When orthorhombic Cd$_{2}$Al$_{2}$O$_{5}$ (Ima2) is calculated with DD-r2SCANH, the calculated smallest direct gap is 3.712 eV. When orthorhombic BaMg$_{2}$SeS$_{2}$ (Immm) (+3% strain along the [001] axis, no transverse cell relaxation) is calculated with PET-OMat-S+D3(BJ) (machine-learned potential), the energy relative to the unstrained cell is 6.479 meV/atom and the uniaxial stress, positive in tension is 2.772 GPa. We ran HSE06 on monoclinic SrZrSi$_{2}$O$_{7}$ (C2) (ε$_{biax}$ = +2% in the (001) plane, all other strains zero) and found that its calculated smallest direct gap is 6.293 eV. We ran r2SCAN on cubic Cs$_{2}$KAlH$_{6}$ (Fm-3m) and found that its bulk modulus is 23 GPa. When cubic RhBiSe (P2$_{1}$3) (at 10 GPa) is calculated with HSE12s, the calculated smallest direct gap is 1.163 eV. When Ca2AgCuAs2 (P-6m2) is calculated with AM05, the volume is 20.7 Å³ per atom. When Cd2Hg2SeTe3 (R3m) is calculated with PET-OMAD-S (machine-learned potential), the formation energy is -0.27 eV per atom. We ran r2SCAN on tetragonal PdAuAgIn (I-4m2) ((100)-plane biaxial strain: -1.2%) and found that its lattice constant c is 7.702 Å, its density is 12.63 g/cm³, its mean distance to the nearest neighbour is 2.835 Å, its shortest distance from Au to its first shell of neighbours is 2.840 Å, its longest distance from Au to its first shell of neighbours is 2.998 Å and its strain normal to the (100) plane is 1.885 %. We ran HSE06 on C15 TaV$_{2}$ (Fd-3m) and found that its lowest optical phonon at the zone centre (negative if imaginary) is 18.72 cm⁻¹. When orthorhombic RbKCsTiOF$_{5}$ (Imm2) is calculated with PBEsol (remark: without LO-TO splitting), the highest zone-center phonon is 841 cm⁻¹. When tetragonal Sn$_{3}$Ge$_{2}$C (I-4m2) (-2% uniaxial deformation along [001]) is calculated with r2SCAN, the lattice constant a is 4.095 Å, the lattice constant c is 17.08 Å, the density is 5.951 g/cm³, the mean distance to the nearest neighbour is 2.458 Å, the shortest distance from Sn to its first shell of neighbours is 2.333 Å and the longest distance from Sn to its first shell of neighbours is 2.586 Å. When hexagonal diamond Si (P63/mmc) (-2% biaxial strain in the (11-20) plane) is calculated with spline MEAM (force field) (remark: without LO-TO splitting), the highest zone-center phonon is 527 cm⁻¹. In the lab, unstrained Si (4-layer polytype, P63/mmc) shows a highest zone-centre phonon of 516 cm⁻¹ (powder, Raman at room temperature).